Simulation summary

| compound | space group | experiment | theory | isotropic shear modulus [GPa] | isotropic Young's modulus [GPa] | isotropic Poisson's ratio | elastic constant C11 [GPa] | elastic constant C12 [GPa] | elastic constant C13 [GPa] |
|---|---|---|---|---|---|---|---|---|---|
| catangasite (Ca₃Ga₃TaSi₂O₁₄) | - | C11 = 159.8 GPa (4.2 K, ultrasonic pulse-echo), C12 = 74.6 GPa (296 K, at constant electric field), C13 = 77.6 GPa (296 K, at constant electric field) | revTPSS | 36.0 | 97.0 | 0.347 | 149 | 74.5 | 75.5 |
| hcp Tm | P6₃/mmc, no. 194 | shear modulus = 30.5 GPa (hcp, 300 K), Young's modulus = 74 GPa (CRC handbook value), Poisson's ratio = 0.213 (298 K), C11 = 92.5 GPa (ultrasonic velocities at room temperature), C12 = 33.5 GPa (ultrasonic velocities at room temperature) | optB86b-vdW | 32.0 | 78.7 | 0.229 | 91.3 | 28.2 | 25.1 |
| Pt | - | shear modulus = 61 GPa (fcc), Young's modulus = 165 GPa (fcc, 298 K, annealed), Poisson's ratio = 0.377 (293 K), C11 = 346.7 GPa (cubic, single crystal), C12 = 250.7 GPa (cubic, single crystal) | MS2 | 59.3 | 167 | 0.406 | 361 | 265 | 265 |
| D88 Ti₅Si₃ | - | shear modulus = 96 GPa (single crystal, Hill average of elastic constants measured by resonance), Young's modulus = 225 GPa (Mn5Si3 type), Poisson's ratio = 0.22 (hexagonal D88 (Mn5Si3 type), single crystal, derived from measured single-crystal elastic constants), C11 = 285 GPa (hexagonal Ti5Si3, 298 K), C12 = 106 GPa (single crystal, rectangular parallelepiped resonance), C13 = 53 GPa | optB88-vdW | 89.5 | 221 | 0.235 | 274 | 112 | 55.3 |
| V₂GeC MAX phase | - | - | PBE | 103 | 259 | 0.263 | 295 | 119 | 132 |
| Ba₂YCu₃O₇ | Pmmm, no. 47 | shear modulus = 63.09 GPa (powder, 0 K, ultrasonic pulse-echo), Young's modulus = 189 GPa (orthorhombic, 300 K, TSMG-textured, AFM force spectroscopy), Poisson's ratio = 0.21 (ceramic, oxygen content 7-x) | vdW-DF3-opt2 | 60.7 | 157 | 0.292 | 229 | 125 | 71.2 |
| orthorhombic GdFeO₃ | - | - | B3LYP | 83.3 | 216 | 0.299 | 284 | 137 | 129 |
| KAl₃(SO₄)₂(OH)₆ | R3̄m, no. 166 | - | revPBE | 32.7 | 75.9 | 0.159 | 142 | 33.8 | 9.2 |
| Li₂GeO₃ | Cmc2₁, no. 36 | - | optB86b-vdW | 41.9 | 106 | 0.258 | 129 | 46.8 | 47.3 |
| Rh | - | shear modulus = 147.1 GPa (fcc), Young's modulus = 372 GPa (298 K), Poisson's ratio = 0.26 (fcc, 293 K), C11 = 413 GPa (fcc, 300 K), C12 = 193.5 GPa (single crystal, 300 K) | vdW-DF-cx | 170 | 427 | 0.256 | 460 | 207 | 207 |
| matlockite-type PbBrF | - | - | vdW-DF3-opt2 | 18.7 | 49.7 | 0.325 | 77.9 | 41.9 | 38.7 |
| cubic perovskite TlMnCl₃ | - | - | B3LYP | 15.3 | 39.6 | 0.297 | 52.7 | 22.4 | 22.4 |